Computed values

formula; symmetry; system; experimental value; theory; cell volume per atom [Å³ per atom]
RbKCO3; P21/c; -; -; HSE06; 17
rhombohedral AsNb15O64Sr24; R3m, No. 160; -; -; r2SCAN; 16
monoclinic AgHg2InSe4; Cm, No. 8; -; -; r2SCAN; 29
Y2Sc3Rh2; C2/c; -; -; r2SCAN; 23
rhombohedral Ag2Br6Os; R-3, No. 148; -; -; r2SCAN+rVV10; 26
monoclinic BaCuSe2; P21/c, No. 14; -; -; r2SCAN+rVV10; 25
triclinic CrPb7Sn8Te16; P1, No. 1; -; -; HSEsol; 32
Sr4IrZn3; Pm; -; -; r2SCAN; 30
tetragonal BW54; P4/mmm, No. 123; non-spin-polarized; -; r2SCAN; 16
monoclinic K2Te3Th; C2/m, No. 12; -; -; r2SCAN; 39
anatase TiO2; I41/amd; -; volume 11.35 Å³/atom (298 K, diffraction); r2SCAN; 11
Ca2AlO3Cl; P4/nmm; -; -; r2SCAN; 14
berndtite (S2Sn); P-3m1, No. 164; -; -; r2SCAN+rVV10; 23
orthorhombic BiCsHgSe3; Cmcm, No. 63; -; -; r2SCAN+rVV10; 32
monoclinic Ag2HgSSnTe3; Cm, No. 8; -; -; r2SCAN+rVV10; 31
tetragonal F4K2Mg; I4/mmm, No. 139; -; -; r2SCAN; 15